First-principles data

Compound  Space group  Case  Method  Volume [Å³/atom]  expt.
GeTiO4  P63mc, no. 186  -  r2SCAN  22.7  -
CsInCl4  P42/nmc  -  PET-OMat-S+D3(BJ) (machine-learned potential)  37.8  -
CO2  P6222, no. 180  -  PBE  8.3  CO2 (Pa-3): volume 14.82 Å³/atom (150 K, diffraction)
rutile GeO2  P42/mnm, no. 136  under 12 GPa  PET-MAD-S 1.6 (machine-learned potential)  8.9  GeO2 (P42/mnm) at ambient pressure: volume 9.26 Å³/atom (diffraction)
W2CoNi  Pmmm, no. 47  -  PBEsol  12.8  -
GaP  -  -  PBE  21.3  volume 20.24 Å³/atom (diffraction)
La3Si2  P4/mbm, no. 127  (110) in-plane biaxial strain of -1.5%  PBE  27.5  -
B20 FeSi  -  -  AM05  10.6  -
Sn  Ia-3, no. 206  -  GFN1-xTB (tight binding)  30.0  Sn (I41/amd): volume 27.06 Å³/atom (298 K, diffraction)
Cs  Im-3m, no. 229  (111) in-plane biaxial strain of +3%  PBE  120.5  unstrained Cs (Im-3m): volume 110.45 Å³/atom (5 K, diffraction)
SnSi2Ge3  I-4m2, no. 119  (001) in-plane biaxial strain of +1.5%  PBEsol  23.9  -
Li5Cl4Br  I4/mmm  -  PBE+D3(BJ)  16.8  -
PbSnF4  C2221  +2% biaxial strain in the (010) plane  PET-OMAD-S (machine-learned potential)  18.2  -
marcasite-type FeSe2  Pnnm  -  PBEsol  15.9  volume 16.51 Å³/atom (148 K, diffraction)
Sn4S2TeSe  Pm, no. 6  under 6 GPa  PET-OMAD-S (machine-learned potential)  23.2  -
AuIn3  Immm  -  PBEsol  24.0  -
CdNi2Si  P63/mmc  -  SevenNet-l3i5 (machine-learned potential)  14.0  -
Zn5S3Se2  Cm, no. 8  -  Stillinger-Weber (force field)  21.1  -
cubic TaC  -  -  PBEsol  11.0  volume 11.04 Å³/atom (diffraction)
PdNiGe2  P21/m, no. 11  (010) in-plane biaxial strain of +1.5%  PBEsol  14.6  -
BN  Fmm2, no. 42  -  LDA  8.5  BN (F-43m): volume 5.91 Å³/atom (diffraction)
InAlSb2  P3m1  -  PBEsol  31.8  -
Cu3CSe  Amm2, no. 38  under uniaxial strain of -0.8% in the [010] direction  PET-MAD-S 1.6 (machine-learned potential)  12.6  -
SnGe  P63mc, no. 186  -  r2SCAN  28.7  -
Hf2CGe  Imm2, no. 44  -  MACE-MPA-0 (machine-learned potential)  15.0  -
Sn3Ge5  P3m1, no. 156  -  PBE  28.4  -
PtCoO2  R-3m, no. 166  under uniaxial strain of -3% in the [11-20] direction  PET-OMat-S (machine-learned potential)  10.3  -
VS2  P-3m1, no. 164  (0001) in-plane biaxial strain of +3.6%  LDA  16.2  -
Ge3Si3N8  Pm, no. 6  (010) in-plane biaxial strain of -2%  PET-OMat-S (machine-learned potential)  11.3  -
SnSi5C6  C2  +2.4% biaxial strain in the (100) plane  r2SCAN  11.6  -
zinc-blende ZnS  F-43m  -2.4% uniaxial strain along [110]  SevenNet-l3i5 (machine-learned potential)  20.0  unstrained ZnS (F-43m): volume 19.78 Å³/atom (diffraction)
Pb5Ge2Si5  P3m1, no. 156  under 4 GPa  MACE-MPA-0 (machine-learned potential)  25.8  -